Cs4 F1 H1 I2 (Cmmm) by GGA-PBE -> mean atomic volume 43.9 Å^3/atom
ZrTi2N2O (I4mm) by PET-OMat-S (machine-learned potential) -> mean atomic volume 10.7 Å^3/atom
FeNiB (Ima2) by GGA-PBEsol -> mean atomic volume 8.6 Å^3/atom
tellurium-I by GGA-PBEsol -> mean atomic volume 32.0 Å^3/atom [measured: volume 33.77 Å³/atom (diffraction)]
Cs<sub>2</sub>HfTiBr<sub>6</sub> (P-3m1, #164) by PET-OMat-S (machine-learned potential) -> mean atomic volume 34.0 Å^3/atom
YInN<sub>2</sub> (P3m1, #156) by GGA-PBEsol -> mean atomic volume 16.5 Å^3/atom
VAs (P63/mmc) by optB88-vdW -> mean atomic volume 15.6 Å^3/atom
Pt<sub>3</sub>Te<sub>2</sub> (I4/mmm, #139) by PBE+D3(BJ) -> mean atomic volume 20.6 Å^3/atom
hexagonal germanium dioxide by rigid-ion Morse (force field) -> mean atomic volume 16.6 Å^3/atom [measured: volume 13.53 Å³/atom (diffraction)]
Sn<sub>2</sub>TeS<sub>2</sub>Se (Cm, #8) by PBE+D3(BJ) -> mean atomic volume 25.4 Å^3/atom
Sc<sub>3</sub>AlO<sub>6</sub> (R3, #146) by SevenNet-0+D3(BJ) (machine-learned potential) -> mean atomic volume 10.9 Å^3/atom
MoPt<sub>2</sub> (Immm, #71) by EAM (force field) -> mean atomic volume 15.4 Å^3/atom [measured: volume 14.77 Å³/atom (diffraction)]
HfSnS4 (C2/m) by PBE+D3(BJ) -> mean atomic volume 22.3 Å^3/atom
Ta<sub>3</sub>NbP<sub>4</sub> (C2, #5) by PET-OMAD-S (machine-learned potential) -> mean atomic volume 15.5 Å^3/atom
α-nickel(II) sulfide by PET-OMat-S (machine-learned potential) -> mean atomic volume 13.3 Å^3/atom [measured: volume 13.71 Å³/atom (300 K, diffraction)]
NiCuAl<sub>2</sub> (Cm, #8) by GGA-PBE -> mean atomic volume 12.9 Å^3/atom